Q: What does HSE06 give for K₂TiTeO₆ (space group P4mm)?
A: The total magnetic moment per atom is 0.00 μB/atom.

Q: What does r²SCAN+U give for Mg₂FeWO₆ (space group P1)?
A: The maximum magnetic moment on an individual atom is 3.87 μB, the magnetization is 0.43 T and the E(lowest non-FM order) − E(FM) is -14.6 meV per magnetic atom.

Q: What does HSEsol give for RbPb₂ClF₄ (space group P4/mmm)?
A: The average volume per atom is 20.1 Å³ per atom.

Task: estimate the r²SCAN result for Li6BeO4 (space group P42/nmc).
Answer: total magnetic moment per atom 0.00 μB/atom

Q: What does PBE give for PrRu₂Be₃ (space group P6/mmm)?
A: The formation energy from the elements is -0.13 eV per atom.

Measurements on SrAg2SiS4 (I-42m) find a band gap of 2.08 eV (tetragonal Ag2BaGeS4 type, powder, diffuse reflectance).
Task: estimate the r²SCAN+rVV10 result for SrAg2SiS4 (space group I-42m).
Answer: calculated E_gap 1.13 eV

Q: What does r²SCAN give for LuSF (space group P4/nmm)?
A: The total magnetic moment per atom is 0.00 μB/atom.

Q: What does r²SCAN give for Sr8NiSn (space group C2)?
A: The formation energy from the elements is -0.07 eV per atom.

Q: What does r²SCAN give for Sr3CaBi2 (space group Immm)?
A: The modulus of rigidity is 22.8 GPa and the elastic modulus is 55 GPa.

Q: What does r²SCAN give for AuVS₂ (space group R-3m) (non-spin-polarized)?
A: The calculated E_gap is 0.00 eV.

Task: estimate the r²SCAN+rVV10, under hydrostatic pressure result for Na₅Ag₂Cl₇ (space group I4/mmm).
Answer: B (hydrostatic compression) 35 GPa

Measurements on MgRuSn4 (I4/mcm) find a volume of 21.21 Å³/atom (diffraction).
Q: What does rev-vdW-DF2 give for MgRuSn₄ (space group I4/mcm)?
A: The average volume per atom is 21.8 Å³ per atom.

Q: What does r²SCAN give for ScMoC₂ (space group P6₃/mmc) (non-spin-polarized)?
A: The density is 5.93 g/cm^3, the E_coh is 6.53 eV per atom and the density of states at the Fermi level is 0.36 per eV per atom.

Task: estimate the r²SCAN+rVV10 result for PtBrCl (space group P2₁).
Answer: average volume per atom 23.8 Å³ per atom

Q: What does r²SCAN give for Na₂LaFe₃O₉ (space group P-3m1)?
A: The maximum magnetic moment on an individual atom is 3.03 μB, the magnetization is 0.81 T, the magnitude of the spin polarisation of the Fermi-level density of states is 26 % and the E(lowest non-FM order) − E(FM) is 62.7 meV per magnetic atom.

Q: What does a fit to the RPA's screening (on r²SCAN's bands) give for rock salt AgCl?
A: The inverse range of the dielectric screening is 1.36 Å⁻¹.

Task: estimate the r²SCAN result for Cs₂NaLaP₂ (space group Ibam).
Answer: density 3.74 g/cm^3, energy relative to competing phases -2 meV/atom and E_coh 3.04 eV per atom

Task: estimate the r²SCAN+rVV10 result for Ba₂RhIrN₂ (space group C2/m).
Answer: formation energy from the elements -0.65 eV per atom

Q: What does r²SCAN give for Ca₂CrOsO₆ (space group R-3)?
A: The calculated smallest valence-to-conduction band separation at the same k-point is 1.31 eV.

Task: estimate the r²SCAN result for CrWN2 (space group P-6m2) (no spin).
Answer: formation energy from the elements -0.33 eV per atom

Q: What does HSE06+D3 give for ordered CuHgSeI₀.₅Br₀.₅ (space group P2₁)?
A: The total magnetic moment per atom is 0.00 μB/atom.

Task: estimate the r²SCAN result for Ti₂WC₃ (space group Immm).
Answer: formation energy from the elements -0.71 eV per atom

Q: What does HSE06 give for Li2Be(NH2)4 (space group I-42m)?
A: The average volume per atom is 7.6 Å³ per atom.

Task: estimate the HSE06 result for Na₃Lu₄AuO₈ (space group R-3m).
Answer: calculated smallest valence-to-conduction band separation at the same k-point 3.68 eV

Task: estimate the r²SCAN result for SrCo₂P₂N (space group I4/mmm) (remark: the magnetic order is undecided).
Answer: maximum magnetic moment on an individual atom 0.35 μB, magnetization 0.08 T, magnitude of the spin polarisation of the Fermi-level density of states 44 % and E(lowest non-FM order) − E(FM) 3 meV per magnetic atom

As measured, ZrIrSn (P-62m) has a volume of 18.88 Å³/atom (diffraction).
Q: What does the learned potential PET-MAD, at its own relaxed structure and not DFT's give for ZrIrSn (space group F-43m)?
A: The volume V after geometry optimisation with a machine-learned force field is 21.61 Å³ per atom, the formation energy ΔEf with structures relaxed and evaluated by a machine-learned interatomic potential is -0.843 eV per atom and the ΔE_MLIP vs. competing phases (all phases MLIP-relaxed) is -173 meV/atom.

Q: What does PBE give for Be(HF₂)F (space group I2₁2₁2₁)?
A: The total magnetic moment per atom is 0.00 μB/atom.

Q: What does PBE give for NaScSn (space group Pnma)?
A: The average volume per atom is 27.9 Å³ per atom.

Measurements on LaAlSi2 (P-3m1) find a volume of 21.80 Å³/atom (diffraction).
Q: What does PBE give for LaAlSi₂ (space group P-3m1)?
A: The average volume per atom is 21.8 Å³ per atom.

Q: What does PBE give for RbAlO2 (space group Fd-3m)?
A: The density is 3.59 g/cm^3 and the E_coh is 5.10 eV per atom.

Q: What does r²SCAN give for half-Heusler YPdSb?
A: The density is 7.41 g/cm^3, the energy relative to competing phases is -141 meV/atom and the E_coh is 4.83 eV per atom.

Task: estimate the r²SCAN+U result for YbCrTeO6 (space group P-31c).
Answer: density 6.89 g/cm^3 and energy relative to competing phases -14 meV/atom